Computed values

Task: estimate the DFT (PBEsol) result for Bi2Zr3 [R-3m].
Answer: V/N 24.9 Å^3/atom

Q: What does r2SCAN meta-GGA give for MgZnSe2 [R3m] (-1.5% biaxial strain in the (0001) plane)?
A: The V/N is 24.0 Å^3/atom.

Q: What does GFN1-xTB (tight binding) give for ordered Ge0.5Si0.5C [P-4m2] (+1% biaxial strain parallel to (001))?
A: The V/N is 11.9 Å^3/atom.

Task: estimate the PET-OMAD-S (machine-learned potential) result for CuAgO2 [Pmmm].
Answer: V/N 12.6 Å^3/atom
Experiment gives CuAgO2 (R-3m) a volume of 12.39 Å³/atom (diffraction).